First-principles data

Crystal, Symmetry, Case, Theory, Remark, Volume [Å³ per atom], experimental value
tetragonal La2CoAlO6, P4/mmm, -, SevenNet-0 (machine-learned potential), -, 11, -
orthorhombic lead metatantalate, Pnma, -0.8% strain applied along the [001] axis, PET-OMAD-S (machine-learned potential), -, 13, -
rhombohedral MgSnSb2, R3m, -, PET-MAD-S 1.6 (machine-learned potential), -, 35, -
orthorhombic TaOTe, Cmmm, -, SevenNet-0 (machine-learned potential), doubtful: it relaxed to a cell whose proportions differ from the given one's by over 8%, 18, -
cubic K2TaSbO6, Fm-3m, -, SevenNet-0 (machine-learned potential), -, 13, -
trigonal PbCdSSe, P3m1, -, DFT-PBE, -, 25, -
ZrMn6Al3As3, P-6m2, +4.5% biaxial strain in the (0001) plane, DFT-PBEsol, -, 15, -
Sn2Si3Ge5, C2, -3% uniaxial strain along [100], DFT-PBEsol, -, 23, -
orthorhombic vanadyl arsenate, Pmn2_1, under biaxial strain of -2.25% in the (001) plane, PET-OMat-S+D3(BJ) (machine-learned potential), -, 13, "unstrained VAsO5 (P21/c): volume = 11.92 Å³/atom (298 K, diffraction)"
tetragonal CoAg, P4/mmm, -, WC, -, 14, -
tetragonal Cr2As, P4/nmm, under biaxial strain of +1% in the (001) plane, DFT (LDA), -, 13, unstrained Cr2As (P4/nmm): volume = 13.64 Å³/atom (diffraction)
alpha-tantalum hemicarbide, -, under biaxial strain of +1.2% in the (0001) plane, PET-MAD-S 1.6 (machine-learned potential), -, 14, "unstrained Ta2C (P-3m1): volume = 13.77 Å³/atom (293 K, diffraction)"
Na5F3Cl2, R-3m, at 3 GPa, DFT-PBEsol, -, 15, -
monoclinic InGaSb2, Cm, ordered Cm structure with 56% unlike-atom pairs, DFT (LDA), -, 31, -
infinite-layer SrFeO2, -, -, MACE-MPA-0 (machine-learned potential), -, 14, volume = 13.84 Å³/atom (diffraction)
zinc-blende CdS, F-43m, -, DFT-r2SCAN, -, 25, volume = 24.81 Å³/atom (diffraction)